Calculated properties

Calculations on AgNiCoO<sub>4</sub> [#33] (temperature: 300) with Boltzmann equation in the hybrid HSE06 yield an orientationally averaged κ<sub>ph</sub> at T = 300 K from the BTE with HSE06 force constants of 36.59 W m-1 K-1, a HSE06-BTE phonon thermal conductivity at 300 K, minimised over all directions of 8.23 W m-1 K-1, a HSE06 Boltzmann-transport lattice thermal conductivity anisotropy (highest/lowest direction) at 300 K of 6.34, a HSE06-BTE average phonon linewidth normalized by frequency at 300 K of 1.41 % and a ratio of coherences' conductivity κ<sub>C</sub> to total lattice thermal conductivity at 300 K (Boltzmann equation, HSE06) of 1.04 %.

Calculations on tricalcium tungstate (Ca<sub>3</sub>WO<sub>6</sub>) [#7] (temperature: 300) with Boltzmann equation in the hybrid HSE06 yield an orientationally averaged κ<sub>ph</sub> at T = 300 K from the BTE with HSE06 force constants of 2.28 W m-1 K-1, a HSE06-BTE phonon thermal conductivity at 300 K, minimised over all directions of 2.08 W m-1 K-1, a HSE06 Boltzmann-transport lattice thermal conductivity anisotropy (highest/lowest direction) at 300 K of 1.23, a HSE06-BTE average phonon linewidth normalized by frequency at 300 K of 3.66 % and a ratio of coherences' conductivity κ<sub>C</sub> to total lattice thermal conductivity at 300 K (Boltzmann equation, HSE06) of 30.39 %.

With Boltzmann equation in the hybrid HSE06, we obtain for θ-Al2O3 [C2/m] (temperature: 300, grain: 1) an orientationally averaged κ<sub>ph</sub> at T = 300 K from the BTE with HSE06 force constants of 36.59 W m-1 K-1, a HSE06-BTE phonon thermal conductivity at 300 K, minimised over all directions of 27.30 W m-1 K-1, a HSE06 Boltzmann-transport lattice thermal conductivity anisotropy (highest/lowest direction) at 300 K of 1.75, a HSE06-BTE average phonon linewidth normalized by frequency at 300 K of 0.74 %, a ratio of coherences' conductivity κ<sub>C</sub> to total lattice thermal conductivity at 300 K (Boltzmann equation, HSE06) of 1.23 % and an orientationally averaged lattice thermal conductivity κ<sub>lat</sub> with grain-boundary scattering (d = 1 nm, T = 300 K, HSE06-BTE) of 2.59 W m-1 K-1. Experiment gives Al2O3 (phase not stated) a thermal conductivity of 0.3 W/(cm K) (300 K).

With Boltzmann equation in the hybrid HSE06, we obtain for sodium lutetium fluoride (NaLuF<sub>4</sub>) [#143] (temperature: 300) an orientationally averaged κ<sub>ph</sub> at T = 300 K from the BTE with HSE06 force constants of 1.98 W m-1 K-1, a HSE06-BTE phonon thermal conductivity at 300 K, minimised over all directions of 1.90 W m-1 K-1, a HSE06 Boltzmann-transport lattice thermal conductivity anisotropy (highest/lowest direction) at 300 K of 1.14, a HSE06-BTE average phonon linewidth normalized by frequency at 300 K of 4.50 % and a ratio of coherences' conductivity κ<sub>C</sub> to total lattice thermal conductivity at 300 K (Boltzmann equation, HSE06) of 26.00 %.

With Boltzmann equation in the hybrid HSE06, we obtain for BeGe<sub>4</sub>O<sub>9</sub> [#12] (temperature: 300) an orientationally averaged κ<sub>ph</sub> at T = 300 K from the BTE with HSE06 force constants of 27.26 W m-1 K-1, a HSE06-BTE average phonon linewidth normalized by frequency at 300 K of 0.94 % and a ratio of coherences' conductivity κ<sub>C</sub> to total lattice thermal conductivity at 300 K (Boltzmann equation, HSE06) of 2.69 %.

With Boltzmann equation in the hybrid HSE06, we obtain for NbFeSb [F-43m] (temperature: 300) an orientationally averaged κ<sub>ph</sub> at T = 300 K from the BTE with HSE06 force constants of 33.18 W m-1 K-1, a HSE06-BTE phonon thermal conductivity at 300 K, minimised over all directions of 33.18 W m-1 K-1, a HSE06 Boltzmann-transport lattice thermal conductivity anisotropy (highest/lowest direction) at 300 K of 1.00, a HSE06-BTE average phonon linewidth normalized by frequency at 300 K of 0.48 % and a ratio of coherences' conductivity κ<sub>C</sub> to total lattice thermal conductivity at 300 K (Boltzmann equation, HSE06) of 0.45 %. Measurements on it find a thermal conductivity of 17.3 W/(m K) (polycrystal, 99% dense, 295 K, less the electrons' part, laser flash).

Calculations on Cu<sub>2</sub>InAlSe<sub>4</sub> [#82] (temperature: 300) with Boltzmann equation in the hybrid HSE06 yield an orientationally averaged κ<sub>ph</sub> at T = 300 K from the BTE with HSE06 force constants of 4.91 W m-1 K-1, a HSE06-BTE phonon thermal conductivity at 300 K, minimised over all directions of 4.80 W m-1 K-1, a HSE06 Boltzmann-transport lattice thermal conductivity anisotropy (highest/lowest direction) at 300 K of 1.07 and a HSE06-BTE average phonon linewidth normalized by frequency at 300 K of 2.57 %.

Calculations on HgIn<sub>2</sub>SnP<sub>4</sub> [#121] (temperature: 300, grain: 50) with Boltzmann equation in the hybrid HSE06 yield an orientationally averaged κ<sub>ph</sub> at T = 300 K from the BTE with HSE06 force constants of 8.63 W m-1 K-1, a HSE06-BTE phonon thermal conductivity at 300 K, minimised over all directions of 8.51 W m-1 K-1, a HSE06 Boltzmann-transport lattice thermal conductivity anisotropy (highest/lowest direction) at 300 K of 1.02, a HSE06-BTE average phonon linewidth normalized by frequency at 300 K of 0.51 %, a ratio of coherences' conductivity κ<sub>C</sub> to total lattice thermal conductivity at 300 K (Boltzmann equation, HSE06) of 0.62 % and a κ<sub>l</sub>,avg (HSE06, T = 300 K, grain size 50 nm) of 3.1 W m-1 K-1.

With Boltzmann equation in the hybrid HSE06, we obtain for Hf<sub>2</sub>Ta<sub>2</sub>O<sub>9</sub> [#38] (temperature: 300, grain: 20) an orientationally averaged κ<sub>ph</sub> at T = 300 K from the BTE with HSE06 force constants of 10.73 W m-1 K-1, a HSE06-BTE phonon thermal conductivity at 300 K, minimised over all directions of 4.75 W m-1 K-1, a HSE06 Boltzmann-transport lattice thermal conductivity anisotropy (highest/lowest direction) at 300 K of 3.24, a HSE06-BTE average phonon linewidth normalized by frequency at 300 K of 1.80 %, a ratio of coherences' conductivity κ<sub>C</sub> to total lattice thermal conductivity at 300 K (Boltzmann equation, HSE06) of 4.00 % and a κ<sub>l</sub>,avg (HSE06, T = 300 K, grain size 20 nm) of 5.4 W m-1 K-1.

Calculations on α-AlF3 [R-3c] (temperature: 300) with Boltzmann equation in the hybrid HSE06 yield an orientationally averaged κ<sub>ph</sub> at T = 300 K from the BTE with HSE06 force constants of 17.74 W m-1 K-1, a HSE06-BTE phonon thermal conductivity at 300 K, minimised over all directions of 16.80 W m-1 K-1, a HSE06 Boltzmann-transport lattice thermal conductivity anisotropy (highest/lowest direction) at 300 K of 1.17, a HSE06-BTE average phonon linewidth normalized by frequency at 300 K of 1.46 % and a ratio of coherences' conductivity κ<sub>C</sub> to total lattice thermal conductivity at 300 K (Boltzmann equation, HSE06) of 3.78 %. In the lab, AlF3 (phase not stated) shows a thermal conductivity of 0.31 W/(m K) (cross-plane, 0.194-0.544 um film on sapphire).

Calculations on TlPbLaSi3O9 [P-1] (temperature: 300) with Boltzmann equation in the hybrid HSE06 yield an orientationally averaged κ<sub>ph</sub> at T = 300 K from the BTE with HSE06 force constants of 0.78 W m-1 K-1, a HSE06-BTE phonon thermal conductivity at 300 K, minimised over all directions of 0.70 W m-1 K-1, a HSE06 Boltzmann-transport lattice thermal conductivity anisotropy (highest/lowest direction) at 300 K of 1.24, a mean phonon Γ/ω (HSE06, 300 K) of 4.0 % and a ratio of coherences' conductivity κ<sub>C</sub> to total lattice thermal conductivity at 300 K (Boltzmann equation, HSE06) of 38.86 %.

With Boltzmann equation in the hybrid HSE06, we obtain for Ga<sub>2</sub>GeO<sub>5</sub> [#12] (temperature: 300) an orientationally averaged κ<sub>ph</sub> at T = 300 K from the BTE with HSE06 force constants of 13.77 W m-1 K-1, a κ<sub>L</sub> along the lowest-κ<sub>L</sub> direction (HSE06, 300 K) of 6.15 W m-1 K-1, a lattice thermal conductivity anisotropy κ<sub>max</sub>/κ<sub>min</sub> at 300 K (HSE06) of 3.9, a mean phonon Γ/ω (HSE06, 300 K) of 1.4 % and a ratio of coherences' conductivity κ<sub>C</sub> to total lattice thermal conductivity at 300 K (Boltzmann equation, HSE06) of 2.57 %.